DFT results

When In incorporated on the Ca sublattice in Ca2SrF6 (I4/mmm, no. 139) (with 25% indium) is calculated with r²SCAN, the M_tot per cell is 0.965 μB.

We ran PBE on the (010) MoW3 surface (Cmmm, no. 65) (8.9 Å thick film) and found that its density of electronic states g(E) within roughly 0.2 eV on either side of the Fermi level is 0.680 states/eV per atom.

We ran PBE on a film with its surfaces parallel to the (010) planes of CoFe2 (film thickness ~8 Å, {110}-oriented with respect to the parent cubic axes, Mn in place of the outermost Fe) and found that its density of electronic states g(E) within roughly 0.2 eV on either side of the Fermi level is 1.112 states/eV per atom, its spin polarization P close to the Fermi level is -17.77 % and its maximum local spin moment is 3.342 μB.

When Al3InN2P2 (R3m) is calculated with SevenNet-l3i5 (machine-learned potential), the bulk modulus B is 89 GPa.

We ran PBEsol on AlBSb2 (R3m) and found that its density of electronic states g(E) within roughly 0.4 eV on either side of the Fermi level is 0.113 states/eV per atom.

We ran PBEsol on the (010) GaAuO3 surface (Cc, no. 9) (18.8 Å thick film) and found that its mean NN distance is 1.924 Å, its film thickness t from the outermost nuclear positions is 17.45 Å and its min. internuclear distance is 1.794 Å.

When Li4Ta3NbO12 (R3) is calculated with optB88-vdW (remark: doubtful), the me* is 1.30 m₀.

When a 2D slab of Sn3Te4Se2 is calculated with PBEsol, the ionisation energy is 5.27 eV.

When a neutral missing Ga atom (site 3 of 3) in AlGa3S6 (Cm, no. 8) (supercell size: 30 atoms) is calculated with PBE+D3(BJ), the M_tot per cell is 0.999 μB and the maximum local spin moment is 0.223 μB.

We ran AM05 on a neutral missing Si atom (site 1 of 2) in silica (SiO2) (P-1, no. 2) (supercell size: 36 atoms) and found that its M_tot per cell is 4 μB.

When Co2NiSi6 (I4/mmm) is calculated with r²SCAN (remark: doubtful: it includes the strain energy of another functional's geometry), the E_form is -0.42 eV per atom.

We ran PBE+D3 on a neutral N self-interstitial in zincblende gallium nitride (supercell size: 32 atoms) and found that its M_tot per cell is 1 μB and its maximum local spin moment is 0.278 μB.

When a 2D slab of SbGaSe2Te (R3m, no. 160) (N = 3 layers) is calculated with PBE (remark: doubtful: it includes the strain energy of another functional's geometry), the energy of cleavage is -0.02 J/m².

We ran PBE on a neutral Sn vacancy in TaSiCSn (Pmm2) (32-atom cell) and found that its average outward relaxation of the first-neighbor shell around the defect is -0.505 Å and its maximum host-atom displacement Δr_max is 1.507 Å.

We ran MACE-MPA-0 (machine-learned potential) on O incorporated on the N sublattice in InCa2N (P21/m, no. 11) (1 out of 8) and found that its ΔE_sub is -4.20 eV.

We ran PBE on the (110) zincblende indium nitride surface (10.6 Å thick film) (remark: doubtful: it includes the strain energy of another functional's geometry) and found that its surface energy σ is 1.30 J/m².

When eta-Sn4Au (Ccce, no. 68) is calculated with PBE, the a-axis length is 6.666 Å, the lattice parameter b is 11.97 Å, the unit cell dimension c is 6.556 Å, the ρ is 8.526 g cm⁻³, the mean NN distance is 2.905 Å and the min. internuclear distance is 2.905 Å. When it is measured, a = 6.547, b = 11.757, c = 6.496 Å (X-ray diffraction, on the paper's own axes). When Sn4Au (Aea2) is measured, the density is 8.931 g/cm³ (297.8 K, specific gravity of alloy at this composition).

When a 2D slab of r-boron nitride (R3m, no. 160) (N = 3 layers) is calculated with HSE06, the calculated electronic band gap is 5.55 eV. In experiments on BN (R3m), the optical gap is 6.15 eV (film, 1 layer, 4 K, deep-UV reflectance contrast).

When a (001) film of TiO2 (about 9 Å thick, with S for the outermost O) is calculated with PW91, the CBM depth below vacuum is 5.22 eV.

When the (110) Al2LiNaSe4 surface (C2221, no. 20) (13.2 Å thick film) is calculated with PBEsol+D3 (remark: doubtful: it includes the strain energy of another functional's geometry), the surface energy σ is 0.48 J/m².

When a 2D slab of indium monotelluride (InTe) (R3m, no. 160) (1L) is calculated with LDA, the hole eff. mass (directional harmonic avg.) is 3.400 m₀.

We ran r²SCAN+D3(BJ) on a 2D slab of bismuth sulfide (Bi2S3) (R-3m, no. 166) (1L) and found that its mean NN distance is 2.773 Å, its vertical height h between the lowest and highest atoms is 6.618 Å and its a-axis length is 4.005 Å.

We ran PBE on the (100) surface of Sc5InN6 (C2/m) (14.4 Å film) and found that its CBM depth below vacuum is 3.29 eV.

We ran PBE+D3(BJ) on a 2D slab of SnGeSe4 (C2/m, no. 12) (1L) and found that its E_form is -0.15 eV per atom.